Within HSEsol, Ge1 S1 Se1 (P-4m2) (2 + 2 superlattice) is found to have a median optical transition energy of 6.306 eV. Mo2RuPtSi2 (P21/c) (2 + 2 superlattice) was studied in PET-MAD-S 1.6 (machine-learned potential), where its V/N equals 14.1 Å^3/atom. post-perovskite MgGeO3 (Cmcm) was studied in MACE-MPA-0+D3(BJ) (machine-learned potential), where its V/N equals 9.2 Å^3/atom. Measurements on MgGeO3 (C2/c) find a volume of 10.88 Å³/atom (293 K, diffraction). Bi1 Co2 In2 Ni2 Sb1 (Pm) (2 + 2 superlattice) was studied in PBEsol, where its E_f equals -0.03 eV per atom. Cu1 Dy1 O1 Te1 (P4/nmm) was studied in PBEsol, where its electronic density of states near the Fermi level (within about 0.4 eV) equals 1.341 states/eV per atom, its spin polarization ratio near the Fermi energy equals -89.58 % and its largest atomic spin magnetic moment equals 4.694 μ_B. Co1 Ge6 Ni1 Pd1 Pt3 (Pm) was studied in PBEsol, where its V/N equals 14.6 Å^3/atom. Hf1 Ru1 Sc1 (Pmma) (2 + 2 superlattice) was studied in PBEsol, where its V/N equals 18.3 Å^3/atom. Within PET-OMat-S (machine-learned potential), Au1 Pd1 (R-3m) (4 + 4 superlattice) is found to have a V/N of 16.7 Å^3/atom. α-tantalum hemicarbide (P-3m1) was studied in rev-vdW-DF2, where its elastic tensor component C33 equals 511.1 GPa, its elastic tensor component C44 equals 136.6 GPa, its Poisson's ratio (Voigt–Reuss–Hill average) equals 0.266, its longitudinal wave velocity of the polycrystalline aggregate equals 5.530 km s⁻¹, its transverse sound velocity vt of the polycrystalline aggregate equals 3.122 km s⁻¹ and its θD from elastic constants equals 431.7 K. Within PET-OMAD-S (machine-learned potential), Ag3 In1 Sb1 (Pmmn) is found to have an E_f of 0.02 eV per atom. Within MS0, β-cristobalite-type GeO2 (I-42d) is found to have an electron effective mass of 0.49 mₑ. Within MACE-MPA-0 (machine-learned potential), Ni5 Ti1 (Cmmm) is found to have an E_f of -0.31 eV per atom.